Calculated properties

Calculations on Ta8Al (space group I4/mmm) with PBEsol yield a near-Fermi-level density of states (DOS, window half-width ≈ 0.2 eV) of 1.050 states/eV per atom. Measurements on BaSnO3 (Pm-3m) find a volume of 13.87 Å³/atom (diffraction). Calculations on BaSnO3 (space group R-3c) with PBEsol yield a cell volume per atom of 14.0 Å^3/atom. Calculations on Ir5Ru (space group Cmmm) (+3% biaxial strain in the (001) plane) with HSE06 yield a theoretical VBM–CBM gap of 0.00 eV. Calculations on LiAgAl2Te4 (space group I-42m) with BEEF-vdW yield a maximum zone-centre vibrational frequency of the computational cell of 342.9 cm-1. Calculations on LaO6PtSb (space group P312) (-1.6% biaxial strain in the (0001) plane) with HSE06 yield a theoretical VBM–CBM gap of 4.26 eV. With HSE06, we obtain for CdTlAsSe (space group R3m) a theoretical VBM–CBM gap of 0.00 eV. With r2SCAN, we obtain for cadmium diarsenide (CdAs2) (space group Pna21) a lowest ω_opt(Γ) (< 0 if imaginary) of 41.10 cm-1, a mean κ_lat (T = 300 K) of 4.910 W/(m·K) and a mean κ_lat of the monoisotopic crystal at T = 300 K of 4.944 W/(m·K). Calculations on Ca3F2Ge (space group Cmcm) (on the lattice of Ca3SnF2) with PBEsol (remark: without LO-TO splitting) yield a highest-frequency Γ mode without LO–TO splitting of 392 cm-1. With r2SCAN, we obtain for AsBiNbTa (space group Pc) (remark: without LO-TO splitting) a highest-frequency Γ mode without LO–TO splitting of 256 cm-1. When unstrained TiCo2 (Fd-3m) is measured, the volume is 12.55 Å³/atom (diffraction). Calculations on C15 TiCo2 (space group Fd-3m) (+1% biaxial strain in the (110) plane) with PET-MAD-S 1.6 (machine-learned potential) yield a cell volume per atom of 12.0 Å^3/atom. With PBEsol, we obtain for AlAuTa (space group I4mm) (remark: without LO-TO splitting) a highest-frequency Γ mode without LO–TO splitting of 316 cm-1. Experimentally, unstrained InSb (sphalerite, F-43m) has a thermal conductivity of 16 W/(m K) (300 K). Experimentally, unstrained InSb (zincblende, F-43m) has a thermal conductivity of 17 W/(m K) (298 K) and a thermal conductivity of 18 W/(m K) (298 K). With PBEsol, we obtain for zinc-blende InSb (space group F-43m) (-1.2% uniaxial strain along [001]) a mean κ_lat (T = 300 K) of 13.97 W/(m·K), an in-plane (⊥ c) lattice thermal conductivity at 300 K of 14.08 W/(m·K), a lattice thermal conductivity parallel to c (300 K) of 13.74 W/(m·K) and a mean κ_lat of the monoisotopic crystal at T = 300 K of 14.06 W/(m·K). With PET-OMat-S (machine-learned potential), we obtain for I3Rb2Tl (space group Immm) (+0.75% biaxial strain in the (001) plane) (remark: without LO-TO splitting) a highest-frequency Γ mode without LO–TO splitting of 72 cm-1. With HSE06, we obtain for Co2GeZn2 (space group P-3m1) (-1.6% uniaxial strain along [11-20]) a theoretical VBM–CBM gap of 0.00 eV. With MS1, we obtain for CGe3Sn4 (space group Amm2) (remark: doubtful: it includes the strain energy of another functional's geometry) an E_form of 0.54 eV per atom. Calculations on ordered ZnS0.25Se0.75 (space group Cm) (-1.5% biaxial strain in the (001) plane) with PBEsol yield an ε(0) of 9.9.